{"compound": "LiPO3", "space_group": "Pbcm", "method": "DFT-HSE06", "calculated band-gap energy [eV]": 7.44}
{"compound": "Cs2GeSi", "space_group": "C2", "method": "DFT-HSE06", "calculated band-gap energy [eV]": 1.96}
{"compound": "Lu2Cu2Se3S", "space_group": "P21", "method": "DFT-HSE06", "calculated band-gap energy [eV]": 1.94}
{"compound": "Hf3Zr2MnSb3", "space_group": "P63/mcm", "method": "r2SCAN+rVV10", "calculated band-gap energy [eV]": 0.00}
{"compound": "LaRh2As2", "space_group": "P4/nmm", "system": "NM calculation", "method": "DFT-r2SCAN", "calculated band-gap energy [eV]": 0.00, "expt.": "LaRh2As2 (tetragonal CaBe2Ge2-type, P4/nmm): band gap = 0 eV (metallic, no gap)"}
{"compound": "Sr2LuSbO6", "space_group": "I4/m", "method": "DD-r2SCANH with spin-orbit coupling", "calculated band-gap energy [eV]": 6.91}
{"compound": "Li2GaBO4", "space_group": "Pc", "method": "DFT-r2SCAN", "calculated band-gap energy [eV]": 5.37}
{"compound": "Bi2Se2S", "space_group": "Pnma", "method": "r2SCAN+D4", "calculated band-gap energy [eV]": 1.32}
{"compound": "RbPtTl3Pb", "space_group": "Pmm2", "method": "DFT-HSE06", "calculated band-gap energy [eV]": 0.00}
{"compound": "Mg10Ge2Sb2Te3", "space_group": "C2", "method": "DFT-PBE", "calculated band-gap energy [eV]": 1.13}
{"compound": "Li2ZnSiO4", "space_group": "I-4", "method": "DD-r2SCANH with spin-orbit coupling", "calculated band-gap energy [eV]": 7.97}
{"compound": "ScBeCF", "space_group": "P-3m1", "method": "DFT-HSE06", "calculated band-gap energy [eV]": 2.27}
{"compound": "LiCaClF2", "space_group": "P4/nmm", "method": "DFT-HSE06", "calculated band-gap energy [eV]": 7.10}
{"compound": "Ba2Bi3F13", "space_group": "P1", "method": "DFT-PBE", "calculated band-gap energy [eV]": 4.32}
{"compound": "Li3BaCd", "space_group": "Cm", "method": "DFT-r2SCAN", "calculated band-gap energy [eV]": 0.00}
{"compound": "Ba2YBiO6", "space_group": "C2/m", "method": "r2SCANh", "calculated band-gap energy [eV]": 3.69}